DFT results

formula, space group, case, functional, cell volume per atom [A^3/atom], measured
Ni₂Cu₃Au₃, No. 10, -, DFT-r2SCAN, 13.8, -
Hf₈NiCo₃, No. 123, biaxially strained by +1.5% in the (001) plane, DFT-PBEsol, 17.3, -
Fe₅Pb, No. 123, "spin-polarized, FM", DFT-r2SCAN, 14.3, -
YPdAl5, P4/mmm, +0.5% uniaxial strain along [100], PET-OMAD-S (machine-learned potential), 18.0, -
Hg7S2Te5, R3m, -, BEEF-vdW, 35.3, -
CsGeBi, P63mc, -, DFT-r2SCAN, 38.8, -
C₄H₄GaI₃N₂, No. 2, P = 4 GPa, DFT (LDA), 14.9, "C4H4GaI3N2 (P-1) at ambient pressure: volume 19.56 Å³/atom (123 K, diffraction)"
Ba2SrInO, P4/mmm, -, DFT-r2SCAN, 31.7, -
Cd₄Se₂STe, No. 121, -, DFT-PBEsol, 28.7, -
CuZn₂P₂O₈, No. 2, biaxially strained by -3.6% in the (100) plane, DFT-r2SCAN, 10.5, -
Sr2Mn3Sb2O2, I4/mmm, spins alternating (100) planes, DFT-PBEsol, 18.4, -
Cs2PbBr4, C2/m, -, PET-MAD-S 1.6 (machine-learned potential), 40.4, -
Co₃Pd₂Pt₃, No. 156, -, EAM (force field), 13.4, -
BaCaTi2O6, Pmm2, +2.4% biaxial strain in the (100) plane, MACE-MPA-0 (machine-learned potential), 13.1, -
Fe₄CoPd₂Ni, No. 139, biaxially strained by -1.2% in the (001) plane, EAM (force field), 12.4, -
La3RuGa, Fmmm, -, DFT-PBEsol, 25.2, -
Ag₂CuIn₂, No. 139, -, DFT-r2SCAN, 19.0, -
NaLaHf₂O₆, No. 123, -, DFT-PBEsol, 13.6, -
ZrGe₂, No. 139, -, rSCAN, 18.0, ZrGe2 (Cmcm): volume 17.78 Å³/atom (diffraction)
W2SnS5Te, Cm, -, HSE06+D3, 21.8, -
RuCuCo, No. 25, -, DFT-r2SCAN, 12.3, -
TiRh₂Ga, No. 225, -, vdW-DF-cx, 13.9, -
Ti₂CuAl₂, No. 160, -, EAM (force field), 16.4, -
Zr₃ReAl₃Si₂, No. 189, uniaxial strain ∥ [0001]: +3%, PET-OMAD-S (machine-learned potential), 17.1, -